Crystal, Space group, System, Theory, Remark, Mean atomic volume [Å³ per atom], experiment
rock-salt ZrN, Fm-3m, -0.75% uniaxial strain along [001], DFT-PBEsol, -, 12, unstrained ZrN (Fm-3m): volume 11.99 Å³/atom (diffraction)
BaSrTi2O6 (BST50), Amm2, -, SevenNet-l3i5 (machine-learned potential), -, 13, -
Zn, Fmmm, -, DFT-PBEsol, -, 15, Zn (P63/mmc): volume 15.21 Å³/atom (diffraction)
CuCdO2, P4/mmm, -, DFT-PBE, -, 12, -
ZrLi8O6, R-3, P = 9 GPa, MACE-MPA-0 (machine-learned potential), -, 9, -
Pt4SiGe3, Pm, -, DFT-PBEsol, -, 16, -
Cs2AgAuI3Cl3, Amm2, Amm2 order with 67% unlike pairs, PET-OMat-S+D3(BJ) (machine-learned potential), -, 36, -
InScY2N4, I-4m2, -, PBE+D2, -, 13, -
In2GaAlS6, R3, -, DFT-PBE, -, 20, -
tsumoite (bismuth monotelluride), -, -3% (0001) biaxial strain, PBE+D3(BJ), -, 33, unstrained BiTe (P-3m1): volume 33.94 Å³/atom (diffraction)
high quartz (silica), -, +1% [0001] uniaxial strain, PBE+D3, -, 14, unstrained SiO2 (P6222): volume 13.23 Å³/atom (diffraction)
InP (indium phosphide), -, -, PET-MAD-S 1.6 (machine-learned potential), -, 26, volume 25.41 Å³/atom (diffraction)
Al2CuAg, P2/m, +2.4% (001) biaxial strain, EAM (force field), doubtful: it relaxed to a cell whose proportions differ from the given one's by over 8%, 16, -
ordered Ga1.5In0.5O3, Cm, -, DFT-PBE, -, 12, -
SnSi5, P3m1, -, DFT-r2SCAN, -, 22, -
Hf2PbBaO6, P4/mmm, -2.4% (001) biaxial strain, DFT-r2SCAN, -, 14, -
Cd4CsAs3, R-3m, -, DFT-r2SCAN, -, 28, "Cd4CsAs3 (P4/mmm): volume 27.29 Å³/atom (200 K, diffraction)"
MgAl2S4, Fd-3m, -, PET-OMat-S (machine-learned potential), -, 19, MgAl2S4 (Pnma): volume 19.10 Å³/atom (diffraction)
TiZrCa2O6, P4/mmm, -, DFT-PBE, -, 13, -
CoMn, P-6m2, -, DFT (LDA), -, 10, -
ordered Si0.5Ge0.5, P6_3/mmc, -, DFT-r2SCAN, -, 18, -
Sc4YN5, C2/m, +2% (001) biaxial strain, DFT-PBEsol, -, 12, -
Ga2AsSb, R3m, +1.5% uniaxial strain along [0001], DFT-PBEsol, -, 26, -
Ni2CoPtSi4, Pm, +1.6% [010] uniaxial strain, PET-OMAD-S (machine-learned potential), -, 12, -